HSE06 gives AlGa3In2Sb6 in Cm (+3.6% [010]/[100] shear strain) (remark: doubtful: the step to a band edge, which was taken from another method's bands, may not hold here) a calculated E_gap of 0.00 eV. HSE06 gives CuLaOSe in P4/nmm (+2% [100] uniaxial strain, lateral dimensions fixed) a calculated E_gap of 2.64 eV. Experiment gives unstrained CuLaOSe (tetragonal, P4/nmm) a band gap of 2.82 eV (direct). r2SCAN+rVV10 gives CSi2 in P-3m1 a calculated E_gap of 0.00 eV. HSE06@PBE gives Ba2LaTaO6 in R-3 (+4.5% biaxial strain in the (0001) plane, other dimensions held) a calculated E_gap of 4.89 eV. r2SCAN gives AlAs6In5 in Cm (+1.5% [100] uniaxial strain) a calculated E_gap of 0.32 eV. LDA gives FeGeSi in Ima2 (AFM stacking of FM (110) layers) a calculated E_gap of 0.00 eV. PBE predicts that β-Ge3N4 in P6_3/m (+1.6% [0001] uniaxial strain, lateral dimensions fixed) has a calculated E_gap of 1.67 eV. HSE06@PBE predicts that Al3AsSb2 in P-4m2 (+0.75% [001] uniaxial strain) has a calculated E_gap of 1.37 eV. PBE0@PBE gives 4H-SiC in P63mc (+2.4% biaxial strain in the (0001) plane) a calculated E_gap of 3.66 eV. In experiments on unstrained SiC (4H, P63mc), the band gap is 3.26 eV (below 5 K). LDA predicts that KYS2 in R-3m (on the lattice of KBiS2) has a calculated E_gap of 2.19 eV. In experiments on KYS2 (R-3m), the band gap is 4.01 eV (doped, band edge in photoluminescence excitation). GLLB-SC predicts that ordered Hf0.5Zr0.5O2 in Pc has a calculated E_gap of 7.06 eV. LDA predicts that ordered Mg0.5Cd0.5S0.5Se0.5 in R3m (-2.4% [0001] uniaxial strain) has a calculated E_gap of 1.37 eV.